RbCoCl3 (P63/mmc): theory against experiment

### Lattice constant c
| source | value | notes |
|---|---|---|
| PBEsol | 5.749 Å | calculated |
| experiment | 5.996 Å | hexagonal, CsNiCl3 type, single crystal, single-crystal X-ray diffraction |
| experiment | 5.951 Å | 1.5 K, neutron powder diffraction |
| experiment | 5.999 Å | 297 K, neutron powder diffraction |

### Highest zone-center phonon (calculated without LO-TO splitting)
| source | value | notes |
|---|---|---|
| r2SCAN+U+rVV10 | 288 cm⁻¹ | calculated |
| experiment | 272.6 cm⁻¹ | hexagonal perovskite, single crystal, 11 K, polarized Raman scattering |

### Lattice constant a
| source | value | notes |
|---|---|---|
| PBEsol | 6.921 Å | calculated |
| experiment | 6.999 Å | hexagonal, CsNiCl3 type, single crystal, single-crystal X-ray diffraction |